When SnPbK2IBr5 (space group Pmmm, No. 47) is calculated with MACE-MPA-0 (machine-learned potential), the lowest optical-branch frequency at the BZ center (negative for an imaginary mode) is -60.89 1/cm.
When GaV3O6 (space group R3, No. 146) is calculated with MACE-MPA-0 (machine-learned potential) (remark: doubtful), the bulk modulus B0 is 38 GPa.
When Hf2N2O (space group C2/c, No. 15) is calculated with rSCAN (remark: doubtful), the hole eff. mass (directional harmonic avg.) is 0.752 m_e.
When InAl2P3 (space group Pmm2) (-2.4% biaxial strain in the (010) plane) is calculated with PBE, the cell volume per atom is 21.8 Å³ per atom.
We ran PBE+D3(BJ) on ZnBeSeTe (space group P3m1, No. 156) ((0001) biaxial strain, ε = +1.5%) and found that its cell volume per atom is 22.7 Å³ per atom.
We ran LAK on Nb4C3N (space group Fmm2, No. 42) and found that its N(E) within ~0.4 eV of EF is 0.613 states/eV per atom.
We ran MACE-MPA-0 (machine-learned potential) on GePb3C3Sn (space group Pm, No. 6) ((100) biaxial strain, ε = -1%) and found that its cell volume per atom is 20.9 Å³ per atom.
When PtSnS2Se2 (space group P3m1, No. 156) is calculated with r²SCAN+D3(BJ), the lattice parameter a is 3.679 Å, the cell length c is 23.10 Å, the mass per unit volume is 6.570 g/cm^3, the average distance from each atom to its closest neighbor is 2.530 Å, the shortest Sn–X distance (X in the first shell) is 2.572 Å and the distance from tin to the furthest atom in its first coordination sphere is 2.673 Å.
We ran r2SCAN on LiRbSO (space group P3m1, No. 156) and found that its me* is 0.96 m_e.
When SnCSi2O8 (space group Pmmm, No. 47) is calculated with LDA, the formation energy is -1.69 eV atom⁻¹.
We ran HSE06@PBE on a 2D sheet of GeBiSbTe4 (under an in-plane biaxial strain of +0.5%) (remark: doubtful) and found that its CBM depth below vacuum is 4.61 eV.
We ran AM05 on WVSi2 (space group Pmmm, No. 47) and found that its N(E) within ~0.2 eV of EF is 0.653 states/eV per atom and its average band velocity magnitude at EF is 5.203 10⁵ m/s.
We ran LDA on RuMnAs (space group P-62m, No. 189) and found that its N(E) within ~0.2 eV of EF is 0.634 states/eV per atom, its spin polarization P close to the Fermi level is -25.56 % and its largest atomic spin magnetic moment is 3.442 μB.
When V2NbTaO10 (space group Amm2, No. 38) ((001) biaxial strain, ε = +3%) is calculated with SevenNet-l3i5+D3(BJ) (machine-learned potential), the cell volume per atom is 16.7 Å³ per atom.
We ran PBEsol on LiZn (space group Pm-3m, No. 221) and found that its N(E) within ~0.2 eV of EF is 0.308 states/eV per atom and its average band velocity magnitude at EF is 10.53 10⁵ m/s.
We ran LDA on GaAlAs2 (space group Cm) and found that its cell volume per atom is 22.1 Å³ per atom.
We ran r2SCAN on a sheet of HfPtS2Se2 (+1.6% biaxial strain in its plane) (remark: doubtful) and found that its CBM depth below vacuum is 5.24 eV.
When half-Heusler NiLuSb is calculated with r2SCAN, the cell volume per atom is 20.1 Å³ per atom. Experimentally, it has a volume of 20.04 Å³/atom (diffraction).
We ran LDA on Ca2SrPBi (space group P4/mmm, No. 123) and found that its formation energy is -0.98 eV atom⁻¹.
We ran LDA on PbAlZn3Pt3 (space group Amm2, No. 38) and found that its N(E) within ~0.2 eV of EF is 0.290 states/eV per atom.
We ran PBE on WMoN2 (space group P3m1, No. 156) ((10-10) biaxial strain, ε = +1%) and found that its cell volume per atom is 10.3 Å³ per atom.
We ran MACE-MPA-0 (machine-learned potential) on MgCdSc4O8 (space group F-43m) and found that its speed of sound (longitudinal, polycrystalline) is 7.209 km/s, its aggregate shear-wave velocity VS is 3.808 km/s and its θD from elastic constants is 542.0 K.
When Cr2BiInO6 (space group R3, No. 146) is calculated with PET-OMat-S (machine-learned potential), the elastic stiffness c44 is 67.15 GPa.
We ran HSE06 on Na4SiO4 (space group P-1, No. 2) (uniaxial strain ∥ [010]: -3%) and found that its calculated band gap is 4.84 eV.